Calculated properties

When Nb15MnLaSr7O48 in P1, no. 1 is calculated with r²SCAN, the atomic volume is 13.1 Å3/atom. When Sc8K7SbSe18 in C2/m, no. 12 is calculated with r2SCAN+rVV10, the mass density is 3.93 g/cm^3, the energy relative to the most stable decomposition products is 16 meV atom⁻¹ and the cohesive energy (E_coh) is 4.39 eV/atom. When CuPd2Li2 in I4/mmm, no. 139 is calculated with r²SCAN, the atomic volume is 13.5 Å3/atom. We ran r²SCAN on MoB in Pnma and found that its mass density is 8.59 g/cm^3, its energy relative to the most stable decomposition products is 27 meV atom⁻¹, its cohesive energy (E_coh) is 6.39 eV/atom and its total density of states (TDOS) at E_F is 0.46 per eV per atom. Experiment gives MoB (α, tetragonal, I41/amd) a density of 8.77 g/cm³ (theoretical density). We ran r²SCAN on CsLiMg3B8F32 in P-3, no. 147 and found that its atomic volume is 15.7 Å3/atom. When a neutral vacant O site in V2InO5 in Cmcm, no. 63 (O-rich) is calculated with r²SCAN, the E_form is 3.83 eV. We ran r²SCAN on Ba5SrPb2Ti3SnO18 in P1 and found that its atomic volume is 13.9 Å3/atom. We ran HSEsol on Ca3HgO6 in C2, no. 5 and found that its formation energy from the elements is -1.97 eV/atom. We ran GGA-PBEsol on Al6Be2Ru3Sc in P6/mmm, no. 191 and found that its shear elastic modulus is 98 GPa and its Young's modulus E is 242 GPa. When CuRhMg2Sb2(110) surface in I-42d, no. 122 is calculated with r2SCAN+rVV10, the workfunction is 4.32 eV. When Sn3GeO8(001) surface in P2/m, no. 10 is calculated with r²SCAN, the surface energy is 1.44 J m-2. We ran vdW-DF3-opt2 on TiSi15Se16S16 in P1, no. 1 and found that its atomic volume is 24.6 Å3/atom. We ran r²SCAN on Sn3SrO7 in P-1, no. 2 and found that its incompressibility is 151 GPa. When In4CsAs3Se2 in C2/c, no. 15 is calculated with r2SCAN+rVV10, the atomic volume is 31.2 Å3/atom. We ran r2SCAN+rVV10 on K2MgP2S6 in P21/c and found that its calculated energy gap is 3.46 eV. We ran r2SCAN+rVV10 on CsBa4Sn4 in Pmmn and found that its mass density is 4.70 g/cm^3, its energy relative to the most stable decomposition products is 28 meV atom⁻¹, its cohesive energy (E_coh) is 3.36 eV/atom and its total density of states (TDOS) at E_F is 0.38 per eV per atom. We ran GGA-PBEsol on the (10-12) surface of Zr3Si2C2 in P-3m1 and found that its workfunction is 3.70 eV. When Na3Nb2O4 in P-3m1 is calculated with r2SCAN+rVV10, the shear elastic modulus is 42 GPa and the Young's modulus E is 112 GPa. When Mo2TiP(210) surface in I-42m, no. 121 is calculated with r²SCAN (remark: perhaps lowered by a distortion), the surface energy is 2.30 J m-2. When CuPaSi in P63/mmc, no. 194 is calculated with r²SCAN, the formation energy from the elements is -0.47 eV/atom. When AgLiSiS3 in P21, no. 4 (no spin) is calculated with r2SCAN+rVV10, the calculated energy gap is 1.95 eV. We ran DD-RSH-CAM with spin-orbit coupling on Cd6OHS5Cl in P21/m, no. 11 and found that its calculated minimum direct energy gap less the fundamental gap with the dielectric-dependent range-separated hybrid DD-RSH-CAM is 0.00 eV. When Ac3LaO6 in P-3m1, no. 164 is calculated with HSE, the calculated energy gap is 5.09 eV. We ran r²SCAN on Be2CdMgS4 in Pc, no. 7 and found that its formation energy from the elements is -1.19 eV/atom. When InZn2AgSe4 in I-42m, no. 121 is calculated with HSE, the calculated energy gap is 1.49 eV. When Cr4Rb2O7 in P21/m, no. 11 is calculated with r²SCAN, the formation energy from the elements is -2.23 eV/atom. When MnTa2F12 in R-3 is calculated with r2SCAN+U+rVV10, the interlayer sliding barrier is 1.45 meV/Å² and the energy barrier for interlayer sliding at the more resistant gap if two exist is 1.45 meV/Å². When Th3CeO8(221) surface in Pm-3m, no. 221 is calculated with r²SCAN, the surface energy is 1.14 J m-2. When Sn2GeO6 in P-421m, no. 113 is calculated with r²SCAN, the atomic volume is 11.1 Å3/atom. We ran r²SCAN on Ti3PtSr4O12 in P4/mnc, no. 128 and found that its formation energy from the elements is -3.04 eV/atom. We ran r²SCAN on PrCuO2 in R-3m and found that its atomic volume is 17.6 Å3/atom. In experiments on it, the volume is 17.34 Å³/atom (diffraction). We ran r2SCAN+rVV10 on HfY2Te4S in Pnma, no. 62 and found that its formation energy from the elements is -1.47 eV/atom.